Formula; Symmetry; System; Method; Remark; Result; measured
manganese aluminum nitride MnAl₃N₄; P4̄3m; -; r2SCAN, for the best-conducting or the mean polarisation; -; Epl of the lowest plasmon mode (best-conducting or average polarization) 1.40 eV; -
strontium aluminum tungsten oxide Sr₂AlWO₆; Fm3̄m; -; r2SCAN; -; "crystal density 6.89 g cm⁻³; formation energy ΔEcp relative to the most competing phases 45 meV atom⁻¹; cohesive energy (E_coh) 6.22 eV atom⁻¹; electronic DOS g(EF) 0.33 per eV per atom"; -
Nd14Cu2P6S7; P63/mmc; (0001) surface; r2SCAN; -; surface energy 1.4 J m⁻²; -
lithium zinc tin telluride Li₂ZnSnTe₄; I4̄; -; HSE06; -; computed direct gap Eg^dir 2.01 eV; -
Mn4FeTe5; R-3m; (10-17) surface; r2SCAN; perhaps lowered by a distortion; surface energy 0.3 J m⁻²; -
Na4ZnP2; R-3m; -; HSE06; -; computed direct gap Eg^dir 1.76 eV; -
wurtzite magnesium sulphide; P6₃mc; -; r2SCAN; -; "crystal density 2.06 g cm⁻³; formation energy ΔEcp relative to the most competing phases 23 meV atom⁻¹; cohesive energy (E_coh) 3.99 eV atom⁻¹"; MgS (Fm-3m): density = 2.7 g/cm³, cohesive energy = 4 eV per atom (from formation heats)
PbHfN2; R-3m; -; r2SCAN+rVV10; -; "crystal density 11.89 g cm⁻³; cohesive energy (E_coh) 5.70 eV atom⁻¹"; -
aluminum vanadium oxide Al₂V₄O₁₃; C2/m; -; r2SCAN+U; -; ε(0) 30; -
arsenopyrite-type OsAsS; -; temperature: 300; Boltzmann equation in the hybrid HSE06; -; "average lattice thermal conductivity at 300 K (HSE06) 47.1 W/m·K; smallest principal value of the HSE06 BTE lattice thermal conductivity tensor at 300 K 41.78 W/m·K; highest-to-lowest directional ratio of lattice thermal conductivity κl at 300 K obtained by solving the BTE with HSE06 1.30; HSE06-BTE average phonon linewidth normalized by frequency at 300 K 0.26 %; coherence fraction κC/κL at 300 K (HSE06, BTE) 0.30 %"; -
LaHoTi₂O₅S₂; I4mm; (110) facet; r2SCAN; -; surface energy 0.9 J m⁻²; -
rock-salt CsH; Fm-3m; -; DD-r2SCANH with spin-orbit coupling; -; difference between the lowest direct and fundamental band gaps (E_dir − Eg) in DD-r2SCANH 0.00 eV; -
CaO (calcia); P6₃/mmc; -; HSE06; -; heat of formation -2.9 eV atom⁻¹; CaO (lime, Fm-3m): formation enthalpy = -635.09 kJ/mol (298 K, calorimetry)
MgTe₂ (magnesium ditelluride); Pbca; -; HSEsol; -; V/N 29 Å³/atom; MgTe2 (Pa-3): volume = 28.89 Å³/atom (diffraction)
SnGeTe2; R3m; -; HSE06; -; computed band gap 0.6 eV; -
Zn₂Sn₂Sb₃As; C2; -; HSE06; -; computed band gap 0.5 eV; -
TlAgBi2SnSe2S3; R3m; carriers: holes, per-atom: 0.05; r2SCAN; -; "superconducting Tc at 0.05 holes/atom (r2SCAN) 33.4 K; superconducting critical temperature Tc at a hole doping of 0.05 per atom (anisotropic theory, r2SCAN) 28.1 K; electron-phonon coupling strength calculated with r2SCAN at a hole concentration of 0.05 per atom 7.86; logarithmic average phonon frequency ω_log at 0.05 holes per atom in r2SCAN 5.5 meV"; -
lanthanum palladium gallium oxide La₂Pd₅GaO₂; I4/mmm; -; r2SCAN; -; "crystal density 8.49 g cm⁻³; formation energy ΔEcp relative to the most competing phases 128 meV atom⁻¹; cohesive energy (E_coh) 5.21 eV atom⁻¹; electronic DOS g(EF) 0.64 per eV per atom"; -
Pb₄Sn₂TaSbO₁₃; P2₁; -; HSE06; -; computed direct gap Eg^dir 2.56 eV; -
PbNb₂O₆ (lead metaniobate); Pbcn; -; HSE06; -; computed band gap 4.3 eV; -
CsRbAl₆Ge₂Sb₄; C2/c; -; HSE06; -; magnetization M 0.0 μ_B/atom; -
YRhB₂O₆; C2/c; -; HSE06; -; computed direct gap Eg^dir 3.99 eV; -
Cr2SiB2; Cmmm; -; PBEsol; -; "electrical resistivity due to phonon scattering at 300 K along the least resistive direction 8.70 μΩ·cm; maximum-to-minimum directional resistivity ratio 3.16; phonon-limited electrical resistivity at 77 K from the Ziman formula 0.71 μΩ·cm; phonon-limited TCR at 300 K 0.476 % per K; Drude transport lifetime τtr at T = 300 K 31.0 fs; plasma frequency (PBEsol) 3.22 eV"; -
NH4K6Na4Tl4Be6AlF30; Cm; -; r2SCAN+rVV10; -; heat of formation -2.9 eV atom⁻¹; -
Cs₂ZnAlAs₂I; I4̄m2; -; r2SCAN; -; "shear modulus G 18 GPa; tensile modulus 44 GPa"; -
Ti2ReC3; P63/mmc; (10-14) surface; r2SCAN; -; surface energy 2.5 J m⁻²; -
LiIn₃AlGeSb₃; Cm; -; r2SCAN; -; V/N 29 Å³/atom; -
Cr₂Ti₃GeO₁₁; P1̄; -; HSE06, on the structure from r2SCAN+U, of the electrons alone, at long wavelengths; -; "real part of the refractive index 2.279; birefringence Δn 0.162"; -
CdAl₂SiP₄; I4̄2m; temperature: 300; r2SCAN; -; κL,c(300 K) from DFT (r2SCAN) + phonon BTE 21.71 W/m·K; -
Ta₂N (ditantalum nitride); P3̄1m; -; Ziman's formula (on r2SCAN's electron-phonon coupling, with PBEsol's spin-orbit correction); -; r2SCAN phonon-limited temperature coefficient of resistivity α at 300 K with any correction for spin-orbit coupling 0.371 % per K; -
Mg2HgZnSb4; P21; temperature: 600, bands: hse06, carriers: electrons, doping: 19; strained cells' levels (r2SCAN, without spin-orbit coupling); -; deformation potential constant E1 for electrons 1.8 eV; -
K2FeO3; Pbcn; -; r2SCAN+U; -; magnetization M 0.0 μ_B/atom; -